compound, space group, case, theory, remark, calculated VBM–CBM gap [eV], measured
MgZnO2, Pmc2_1, -, DD-r2SCANH with spin-orbit coupling, -, 5.33, "Mg0.5Zn0.5O (alloy): band gap 4.5 eV (film, metastable solid solution)"
NaLa6OsI12, R-3, -, HSE06, -, 1.16, -
LiRhSnO4, Imma, -, HSE06, -, 3.43, -
SrGa2O4, P2_1/c, -, r2SCANh, -, 4.75, SrGa2O4 (phase not stated): optical gap 4.7 eV (optical absorption)
pyrochlore Cd2Sb2O7, -, -, r2SCAN, -, 1.32, -
Lu2ZrO5, C2/c, -, HSE06, -, 5.88, -
monoclinic Ag2CO3, -, -, r2SCAN+rVV10, -, 0.81, band gap 2.5 eV (monoclinic)
Cs2Ce2Te5, Cmce, -, HSE06, -, 0.77, -
Ni3O(OH)4, Pnma, -, r2SCANh, -, 2.49, -
NdCdAsO, P4/nmm, -, HSE06, 4f levels left out, 1.68, -
Rb2S, Pnma, start: r²SCAN, GW (G0W0@r2SCAN), -, 4.06, -
PdSnF6, R-3, -, HSE06, -, 4.20, -
epsilon-Co, P4_132, -, r2SCAN, -, 0.00, "Co (P63/mmc): band gap 0 eV (a metal, no gap)"
triclinic CuWO4, P-1, -, r2SCAN+U, -, 2.13, "band gap 2.3 eV (triclinic, wolframite-related, 300 K, optical absorption)"
Zn2Ga2O5, Cmcm, -, HSE06, -, 2.84, -
AcBN2, P-1, -, DD-r2SCANH with spin-orbit coupling, -, 3.54, -
Ba3Lu2O5Te, P4/mmm, -, HSE06, -, 3.00, -
Na2ZnS2, Ibam, -, DD-r2SCANH with spin-orbit coupling, -, 4.61, -
CaHf4O9, C2/m, -, r2SCAN, -, 2.28, -
Mg2Zr5O12, P-1, -, HSE06, -, 5.70, -
Fe2Co4GaSi, R-3m, -, r2SCAN, -, 0.00, -
Zn(N3)2, P2_1/c, -, DD-r2SCANH with spin-orbit coupling, -, 6.59, -
Y2Te3, Fddd, -, r2SCAN, -, 1.00, -
CsAgO, I4/mmm, -, HSE06, -, 2.76, -